First-principles data

Q: What does HSE06@PBE give for the (10-10) wurtzite aluminum phosphide surface (t_film = 10.0 Å)?
A: The computed lowest direct band-gap energy E_dir is 2.728 eV.
Experiment gives bulk AlP (phase not stated) a smallest direct gap of 3.62 eV (77 K).

Task: estimate the WC result for tetragonal HfSnS4 [I41/a] (remark: doubtful: the gap is so narrow that the bands may be crossed or inverted).
Answer: computed lowest direct band-gap energy E_dir 0.372 eV

Task: estimate the HSE06@PBE result for the (010) orthorhombic Cd3S2Se surface [Imm2] (t_film = 6.3 Å).
Answer: computed lowest direct band-gap energy E_dir 2.347 eV

Q: What does DFT-LDA give for hexagonal PbZnSSe [P63mc]?
A: The computed lowest direct band-gap energy E_dir is 1.084 eV.

Q: What does HSE06@PBE give for a sheet of SnGeS2 [Pmc21] (1 layer)?
A: The computed lowest direct band-gap energy E_dir is 2.454 eV.

Task: estimate the r2SCAN meta-GGA result for the (010) polar orthorhombic zirconia surface (t_film = 15.2 Å).
Answer: computed lowest direct band-gap energy E_dir 3.953 eV
Experiment gives bulk ZrO2 (monoclinic, P21/c) a smallest direct gap of 5.3 eV (electron energy loss spectroscopy).

Task: estimate the GLLB-SC result for a nanosheet of CdI2-type hafnium diselenide (1-layer slab).
Answer: computed lowest direct band-gap energy E_dir 2.255 eV
In the lab, bulk HfSe2 (1T, P-3m1) shows a smallest direct gap of 2.02 eV (reflectivity).

Task: estimate the PBE+D3(BJ) result for a sheet of In2GaSe2S [Cm] (1 layer).
Answer: computed lowest direct band-gap energy E_dir 1.586 eV

Q: What does HSE06 hybrid DFT give for the (0001) hexagonal sodium antimonide surface (t_film = 14.2 Å)?
A: The computed lowest direct band-gap energy E_dir is 1.130 eV.
When Na3Sb (hexagonal, Na3As type, P63/mmc) is measured, the band gap is 1.1 eV (n-type).

Q: What does r2SCAN meta-GGA give for monoclinic Ge2SSe [P21/m]?
A: The computed lowest direct band-gap energy E_dir is 1.264 eV.
Experimentally, Ge2SSe (alloy, Pnma) has a smallest direct gap of 1.38 eV (polarised absorption and photoreflectance).

Task: estimate the r2SCAN meta-GGA result for the (11-20) CuPt-ordered InGaAs2 surface (t_film = 10.6 Å).
Answer: computed lowest direct band-gap energy E_dir 1.010 eV
When bulk Ga0.5In0.5As (alloy, F-43m) is measured, the band gap is 0.81 eV.

Task: estimate the PBE0@PBE result for orthorhombic Al2BN3 [Cmc21].
Answer: computed lowest direct band-gap energy E_dir 6.840 eV